## Fe₃PtPd₄Ni₄ in Pm, silver substituting for palladium (AgPd) (next to 4 Fe, 2 Ni, 4 Pd and 2 Pt), with 25% silver
DFT (PBE) results
density of states within about 0.4 eV of the Fermi level: 0.911 states/eV per atom
spin polarisation near the Fermi level: -60.98 %
net spin moment of the cell: 13.35 μB
largest spin moment on one atom: 3.158 μB

## WTiSe₂Te₂ in P6̄m2, neutral tungsten-on-titanium antisite defect (WTi), supercell size: 24 atoms
DFT-LDA results
density of states within about 0.4 eV of the Fermi level: 0.486 states/eV per atom

## rock-salt TiN in Fm3̄m, hafnium substituting for titanium (HfTi), substitution level 1/16
WC results
density of states within about 0.4 eV of the Fermi level: 0.401 states/eV per atom

## Ru2CoNiAl4 in R-3m
rSCAN results
remark: doubtful
density of states within about 0.4 eV of the Fermi level: 0.203 states/eV per atom

## ordered Hf₀.₅Zr₀.₅ in P6̄m2, yttrium substituting for zirconium (YZr), biaxial ε_∥ = -3% on (0001), doping level 1/18
DFT-LDA results
density of states within about 0.4 eV of the Fermi level: 1.111 states/eV per atom

## Li2CSe3 in P63/mcm, B substituting for C, 25% B
AM05 results
remark: doubtful
density of states within about 0.4 eV of the Fermi level: 0.238 states/eV per atom

## ordered LaNi₄Al₀.₅Ga₀.₅ in P6̄m2
r2SCAN+rVV10 results
density of states within about 0.4 eV of the Fermi level: 0.643 states/eV per atom

## W2Mo2Ge3Si5 in Pm
TPSS results
density of states within about 0.4 eV of the Fermi level: 0.157 states/eV per atom

## MoSiC₂ in P6₃mc, nitrogen substituting for carbon (NC) (next to 1 Mo and 3 Si), with 6.25% nitrogen
DFT (PBE) results
density of states within about 0.4 eV of the Fermi level: 0.500 states/eV per atom

## delafossite PdCoO₂ in R3̄m
DFT (r2SCAN) results
density of states within about 0.4 eV of the Fermi level: 0.182 states/eV per atom

## ordered Cs₀.₅Rb₀.₅SbO₃ in Fm3̄m, strontium substituting for rubidium (SrRb), substitution level 1/4
DFT (PBEsol) results
density of states within about 0.4 eV of the Fermi level: 0.054 states/eV per atom

## face-centered cubic Co
DFT (PBE) results
density of states within about 0.4 eV of the Fermi level: 1.107 states/eV per atom
spin polarisation near the Fermi level: -71.19 %
largest spin moment on one atom: 1.742 μB
experiment: Co (cubic close-packed (fcc), nanocrystalline, Fm-3m): ordered moment = 1.8 μB (film, 21.6 nm, for Co, 300 K, SQUID magnetometry)

## HfZr3CN3 in P3m1, B substituting for C, 1 in 4
optB88-vdW results
density of states within about 0.4 eV of the Fermi level: 0.277 states/eV per atom

## VNb₂CN₂ in P6̄m2, antimony substituting for vanadium (Sb_V), substitution level 1/4
DFT (PBEsol) results
density of states within about 0.4 eV of the Fermi level: 0.438 states/eV per atom

## ZrTaCN in R3m, under +4.5% of biaxial strain in the (0001) plane
MS2 results
density of states within about 0.4 eV of the Fermi level: 0.330 states/eV per atom

## alpha-MoB2 in P6/mmm, O substituting for B, 1 in 16
DFT-LDA results
density of states within about 0.4 eV of the Fermi level: 0.462 states/eV per atom

## LaRhSb in P6̄2m
DFT (PBEsol) results
density of states within about 0.4 eV of the Fermi level: 0.456 states/eV per atom

## CoNi3Si4 in R3, Pt substituting for Co, 1 in 4
DFT (PBEsol) results
density of states within about 0.4 eV of the Fermi level: 0.328 states/eV per atom

## HfZrTi₄N₆ in C2/m, carbon substituting for nitrogen (CN) (next to 1 Hf, 3 Ti and 2 Zr), with 8.33% carbon
DFT (PBEsol) results
density of states within about 0.4 eV of the Fermi level: 0.364 states/eV per atom

## Ni₃S₄ in I4₁/amd
DFT-LDA results
density of states within about 0.4 eV of the Fermi level: 0.637 states/eV per atom

## AlB2-type LuB₂
DFT-LDA results
density of states within about 0.4 eV of the Fermi level: 0.289 states/eV per atom

## ordered Hf₀.₅Zr₀.₅Se₁.₅Te₀.₅ in P3m1
revTPSS results
density of states within about 0.4 eV of the Fermi level: 0.186 states/eV per atom

## ordered Sr₃Mg₀.₅Cd₀.₅IrO₆ in R32
DFT-LDA results
remark: doubtful
density of states within about 0.4 eV of the Fermi level: 0.365 states/eV per atom
spin polarisation near the Fermi level: -30.78 %

## WMoSi4 in Cmmm, neutral Mo vacancy, 36-atom cell
AM05 results
density of states within about 0.4 eV of the Fermi level: 0.123 states/eV per atom

## A15 Mo₃Pt in Pm3̄n, neutral platinum vacancy (VPt), supercell size: 32 atoms
DFT (PBEsol) results
density of states within about 0.4 eV of the Fermi level: 0.954 states/eV per atom

## Pt₃PdGeSi₃ in Pm, aluminum substituting for silicon (AlSi) (next to 2 Ge, 1 Pd and 5 Pt), with 16.7% aluminum
DFT (PBE) results
density of states within about 0.4 eV of the Fermi level: 0.241 states/eV per atom

## VMoN₂ in P6₃/mmc, neutral molybdenum vacancy (Vac_Mo), supercell size: 32 atoms
DFT (PBE) results
density of states within about 0.4 eV of the Fermi level: 0.283 states/eV per atom

## Ga₄AlN₃P₂ in R3m
r2SCAN+D3(BJ) results
density of states within about 0.4 eV of the Fermi level: 0.042 states/eV per atom

## orthorhombic OsB₂ in Pmmn, neutral boron vacancy (VB), supercell size: 24 atoms
DFT (r2SCAN) results
density of states within about 0.4 eV of the Fermi level: 0.173 states/eV per atom

## Li4Ga4Al2SnGe in Cm
r2SCAN+rVV10 results
density of states within about 0.4 eV of the Fermi level: 0.258 states/eV per atom

## LiC₆ in P6/mmm, boron substituting for carbon (BC), with 2.78% boron
r2SCAN+D3(BJ) results
density of states within about 0.4 eV of the Fermi level: 0.152 states/eV per atom

## Si₂CGe in P3m1, neutral carbon vacancy (VC) (site 1 of 2), supercell size: 32 atoms
GFN1-xTB (tight binding) results
density of states within about 0.4 eV of the Fermi level: 0.161 states/eV per atom